Computed values

hexagonal SnLi8O6 (#185) / PET-MAD-S 1.6 (machine-learned potential) / mean atomic volume 9.9 Å³ per atom; vs experiment: SnLi8O6 (R-3): volume = 8.77 Å³/atom (diffraction)
tetragonal VTiO4 (#113), under biaxial strain of +0.5% in the (001) plane / DFT (PBEsol) / electronic density of states near the Fermi level (within about 0.4 eV) 0.396 states/eV per atom / electron spin polarization in an energy window around EF 80.52 % / largest local spin magnetic moment μ_spin 0.922 Bohr magnetons / strain-induced change in total energy 0.496 meV atom⁻¹ / mean in-plane stress σ∥ (positive = tensile) 1.928 GPa
hexagonal Co9Mo (#187), under biaxial strain of -0.8% in the (0001) plane / DFT (PBEsol) / unit cell dimension a 2.492 Å / c lattice constant 20.11 Å / calculated density 9.615 g/cm3 / average nearest-neighbor distance 2.437 Å / distance from cobalt to the closest atom in its first coordination shell 2.428 Å / longest Co bond length in the first coordination shell 2.631 Å
KYTi2O6 (Amm2) / DFT (PBE) / mean atomic volume 12.1 Å³ per atom